{"compound": "trigonal GeSi2", "space_group": "P3m1", "system": "neutral V_{Si} (site 3 of 8), supercell of 36 atoms, under silicon-rich conditions", "method": "PET-OMAD-S (machine-learned potential)", "defect formation energy [eV]": 2.64}
{"compound": "monoclinic Sn2Si5Ge7", "space_group": "Cm", "system": "In_{Si} (site 3 of 3), site fraction 1/10", "method": "DFT-r2SCAN", "theoretical widest gap in the density of states around EF [eV]": 0.328, "theoretical gap between the highest occupied and lowest unoccupied levels [eV]": 0.000}
{"compound": "K", "space_group": "Im-3m", "system": "(110) surface, 7.4 Å film", "method": "DFT (LDA)", "density of states N(E) averaged over approximately EF ± 0.2 eV [states/eV per atom]": 0.788}
{"compound": "cubic Rb2KScH6", "space_group": "Fm-3m", "system": "(110) surface, 9.7-Å-thick slab", "method": "PET-MAD-S 1.6 (machine-learned potential)", "surface energy σ [J m-2]": 0.40}
{"compound": "monoclinic Co2SbAsS2", "space_group": "P21", "method": "MS2", "remark": "doubtful: it includes the strain energy of another functional's geometry", "ΔE_mix vs. P213 CoSbS and P213 CoAsS [meV/atom]": 26.63}
{"compound": "MgZnO2", "space_group": "Pmc21", "system": "(010) surface, 22.4 Å film", "method": "optB88-vdW", "conduction band minimum below the vacuum level [eV]": 3.24}
{"compound": "TaSn2S5Se", "space_group": "Cm", "system": "sheet, 1 layer", "method": "PBE+D3(BJ)", "ΔEf [eV/atom]": -0.59}
{"compound": "AsP", "space_group": "R3m", "system": "(11-20) surface, 12.7 Å film", "method": "DFT-PBEsol", "ionization potential (IP) [eV]": 4.82}
{"compound": "orthorhombic CuBiS2", "space_group": "Pnma", "system": "(100) surface, 12.3-Å-thick slab", "method": "PET-OMat-S (machine-learned potential)", "surface energy σ [J m-2]": 0.33}
{"compound": "trigonal NiCuAl", "space_group": "P3m1", "system": "(11-20) surface, 4.0-Å-thick slab", "method": "EAM (force field)", "surface energy σ [J m-2]": 1.62}
{"compound": "1T-HfS2", "space_group": "P-3m1", "method": "DFT-PBEsol", "conduction-band effective mass [m_0]": 0.57}
{"compound": "Pb3SSe2", "space_group": "Immm", "method": "HSE06@PBE", "theoretical Eg^dir [eV]": 0.771}
{"compound": "trigonal SnGeSi", "space_group": "P3m1", "system": "Sb_{Sn} (next to 4 Si), site fraction 1/8", "method": "DFT-r2SCAN", "density of states N(E) averaged over approximately EF ± 0.4 eV [states/eV per atom]": 0.202}
{"compound": "β-GaSe", "space_group": "P63/mmc", "system": "two-dimensional crystal, 2 ML", "method": "PBE+D3(BJ)", "average nearest-neighbor distance [Å]": 2.461, "thickness between the outermost atoms [Å]": 12.80, "mean spacing of neighbouring layers [Å]": 7.988}
{"compound": "galena (PbS)", "space_group": "Fm-3m", "system": "neutral Pb vacancy, 32-atom cell, S-rich", "method": "SevenNet-l3i5 (machine-learned potential)", "defect formation energy [eV]": 0.61}
{"compound": "monoclinic ordered Sn0.5Ge0.5Bi2Te4", "space_group": "C2/m", "system": "two-dimensional crystal, thickness 1 layer", "method": "PET-OMAD-S (machine-learned potential)", "remark": "doubtful: it includes the strain energy of another functional's geometry", "ΔEf [eV/atom]": -0.19}
{"compound": "GaTe", "space_group": "R3m", "system": "sheet, 3 layers", "method": "HSE06@PBE", "remark": "doubtful", "ionization potential (IP) [eV]": 5.04, "lab value": "GaTe (C2/m): ionisation energy 4.95 eV"}
{"compound": "Ag2HgSiTe4", "space_group": "I-42m", "system": "(100) surface, 9.3 Å film", "method": "MACE-MPA-0 (machine-learned potential)", "surface energy σ [J m-2]": 0.34}
{"compound": "monoclinic ordered Hf0.5Ti0.5Cl4", "space_group": "P2", "method": "PBE+D3(BJ)", "volumetric mass density [g/cc]": 3.208, "average nearest-neighbor distance [Å]": 2.320, "lattice parameter along the a axis [Å]": 6.061, "unit cell dimension b [Å]": 7.343, "c [Å]": 6.230, "conventional-cell β [degrees]": 107.8}
{"compound": "IrPtCo2Ni4Si8", "space_group": "Cm", "method": "MACE-MPA-0 (machine-learned potential)", "bulk modulus [GPa]": 174}
{"compound": "rhombohedral PbCdTe2", "space_group": "R-3m", "system": "(11-20) surface, 4.4-Å-thick slab", "method": "DFT-PBEsol", "remark": "doubtful: it includes the strain energy of another functional's geometry", "surface energy σ [J m-2]": 0.25}
{"compound": "orthorhombic ordered Hf0.5Zr0.5TaSi2", "space_group": "Pmm2", "method": "DFT-r2SCAN", "density of states N(E) averaged over approximately EF ± 0.4 eV [states/eV per atom]": 0.437}
{"compound": "CdI2-type IrTe2", "system": "(10-11) surface, 8.6-Å-thick slab", "method": "LDA+SOC", "theoretical VBM–CBM gap [eV]": 0.00, "lab value": "bulk IrTe2 (C2/m): band gap 0 eV (a metal, no gap)"}
{"compound": "monoclinic In2AlPAs2", "space_group": "Cm", "system": "neutral V_{P}, 36-atom supercell, referenced to the pure elements", "method": "vdW-DF-cx", "remark": "doubtful: it includes the strain energy of another functional's geometry", "defect formation energy [eV]": 2.60}
{"compound": "tetragonal Sr2CdSi2O7", "space_group": "P-421m", "method": "DFT-PBEsol", "ΔEf [eV/atom]": -2.76}
{"compound": "AlBN2", "space_group": "Cm", "system": "neutral B interstitial, 32-atom cell", "method": "DFT-PBE", "max. displacement of host atoms [Å]": 1.288}
{"compound": "monoclinic Pt2Pd3", "space_group": "C2/m", "system": "(100) surface, 4.0-Å-thick slab", "method": "DFT-PBE", "surface energy σ [J m-2]": 1.57}
{"compound": "monoclinic ordered Ta0.25Nb0.75P", "space_group": "C2", "method": "PET-OMat-S (machine-learned potential)", "GH [GPa]": 110.2, "Hill-averaged Young's modulus [GPa]": 276.8, "frequency of the highest optical mode at Γ in the computed cell [cm-1]": 390.1, "ΔE_mix vs. I41md NbP and I41md TaP [meV/atom]": 0.084, "Poisson's ratio (Hill)": 0.256, "polycrystalline P-wave velocity [km/s]": 6.680}
{"compound": "trigonal ordered MoSSe0.75Te0.25", "space_group": "P3m1", "system": "Ta_{Mo} (site 1 of 4), site fraction 1/12", "method": "PET-OMat-S+D3(BJ) (machine-learned potential)", "substitutional energy [eV]": -0.27}
{"compound": "t-ZrO2", "system": "(100) surface, 7.2-Å-thick slab", "method": "DFT-PBE", "conduction band minimum below the vacuum level [eV]": 2.41, "lab value": "ZrO2 (phase not stated): electron affinity 2.07 eV"}
{"compound": "In2TeSe", "space_group": "R3m", "system": "sheet, 1 layer", "method": "revPBE+D3", "theoretical VBM–CBM gap [eV]": 1.28}
{"compound": "CdSnMoO6", "space_group": "P312", "system": "(11-20) surface, 5.3 Å film", "method": "HSE06@PBE", "ionization potential (IP) [eV]": 8.80}